Calculated properties

In5N2Sb2As in No. 5 was studied in DFT (PBEsol), where its In-site bond distance averaged over the first neighbor shell equals 2.206 Å. Within DFT-LDA, PbBi2SnO6 in No. 146 is found to have a hole effective mass (harmonic mean over directions) of 1.314 mₑ. Within vdW-DF2, GaAl2As3 in No. 164 is found to have a formation energy per atom of -0.14 eV/atom. Within DFT (r2SCAN), In2NP in No. 156 (-0.8% biaxial strain in the (10-10) plane) is found to have a unit-cell edge length c of 6.326 Å, a theoretical density of 5.640 g/cm³, an average nearest-neighbor distance of 2.268 Å, a shortest N–neighbor distance in the first coordination shell of 2.166 Å, a longest N bond length in the first coordination shell of 2.301 Å and a lattice strain perpendicular to the (10-10) planes of 0.743 %. PtCoB2 in No. 119 (+1% biaxial strain in the (001) plane) was studied in DFT (PBE), where its lattice strain perpendicular to the (001) planes equals -1.145 %. SnSi4C5 in No. 160 was studied in GFN1-xTB (tight binding), where its GH equals 123.4 GPa, its Young's modulus E in the Hill approximation equals 307.1 GPa, its C11 equals 408.1 GPa, its C12 equals 119.6 GPa and its C13 equals 84.41 GPa. Within SevenNet-l3i5 (machine-learned potential), IrNi5Cu2Al8 in Cmmm (-1% biaxial strain in the (001) plane) is found to have an elastic strain energy of 1.805 meV per atom and a mean in-plane stress σ∥ (positive = tensile) of -2.384 GPa. PbSiC2 in No. 160 was studied in PBE+D3(BJ), where its theoretical minimum vertical band gap equals 0.774 eV. Al3PSb2 in No. 156 was studied in DFT (PBEsol), where its theoretical energy band gap equals 0.31 eV. Al2NAs in No. 115 was studied in DFT (PBEsol), where its theoretical density equals 3.812 g/cm³, its average nearest-neighbor distance equals 2.078 Å, its cell parameter a equals 3.487 Å, its unit-cell edge length c equals 5.118 Å and its mean N-site bond distance (CN = 4) equals 1.973 Å. PbSrHf2O6 in No. 123 was studied in MACE-MPA-0 (machine-learned potential), where its formation energy per atom equals -3.12 eV/atom. TaCrC2 in No. 123 (on the lattice of TaMoC2) was studied in DFT (r2SCAN), where its magnetization M equals 0.63 Bohr magnetons per atom. Within PBE+D3(BJ), Zn4S3Te in No. 8 is found to have a theoretical minimum vertical band gap of 0.803 eV. AlGaS3 in C2/m was studied in DFT (PBEsol), where its volume equals 19.1 Å^3/atom. LiMgPdAu in No. 216 was studied in DFT (PBEsol) (remark: doubtful; without LO-TO splitting), where its top zone-centre optical mode equals 432 cm-1. Fe2PtPd2Ni3 in Pmm2 was studied in PET-OMat-S (machine-learned potential), where its compression modulus equals 119 GPa. YSc in No. 187 (-0.75% uniaxial strain along [0001]) was studied in rSCAN, where its theoretical energy band gap equals 0.00 eV. Within DFT (PBE), Rh2Co2Pb5 in Fmmm is found to have a magnetization M of 0.00 Bohr magnetons per atom. Within DFT (r2SCAN), nickel monosilicide in No. 59 (-3% uniaxial strain along [001]) is found to have a lowest optical-branch frequency at the BZ center (negative for an imaginary mode) of 194.0 cm-1. Within DFT (PBEsol), CoGeO3 in C2/c (spins ferromagnetic) is found to have a formation energy per atom of -1.23 eV/atom. Within DFT (PBE), YSc2InN4 in No. 119 (+2% biaxial strain in the (001) plane, other dimensions held) (remark: doubtful) is found to have a low-frequency dielectric constant of 510.1. BeHgZn2Te4 in No. 6 (+4.5% biaxial strain in the (001) plane, other dimensions held) was studied in DFT (PBEsol), where its elastic strain energy equals 36.10 meV per atom and its mean in-plane stress σ∥ (positive = tensile) equals 4.230 GPa. Within MACE-MPA-0 (machine-learned potential), Ga6NP3Sb2 in No. 156 is found to have a volume of 21.9 Å^3/atom. Within DFT (PBE), ScMn4Al8 in No. 139 is found to have a cell parameter a of 8.733 Å and a unit-cell edge length c of 4.992 Å. When ScMn4Al8 (I4/mmm) is measured, a = 8.773, c = 5.063 Å (diffraction).